hybrid DFT (HSE06) predicts that Cs3LuCl6 (space group #87) has a theoretical band gap of 6.32 eV. HSE06+D3 predicts that indium tribromide (InBr3) (space group #194) has a theoretical band gap of 2.84 eV. When AgInGeSe4 (tetragonal) is measured, the band gap is 1.58 eV. HSE06+D3 predicts that AgInGeSe4 (space group #82) has a theoretical band gap of 1.93 eV. optB86b-vdW gives Lu3YTeSe5 (space group Cm) a theoretical band gap of 0.38 eV. r2SCANh predicts that Li4Ba3Ti2N6 (space group #12) has a theoretical band gap of 2.24 eV. As measured, Cs3Bi2Br9 (P-3m1) has an optical gap of 2.6 eV (trigonal layered perovskite derivative, powder, UV-vis diffuse reflectance). hybrid DFT (HSE06) predicts that caesium bismuth bromide perovskite has a theoretical band gap of 3.13 eV. When SnP2S6 (R3) is measured, the band gap is 2.3 eV (layered rhombohedral R3, single crystal, UV-Vis-NIR transmission). HSE06+D3 gives SnP2S6 (space group #146) a theoretical band gap of 2.30 eV. r2SCAN+U predicts that huntite-type neodymium iron borate (remark: 4f levels left out) has a theoretical band gap of 2.65 eV.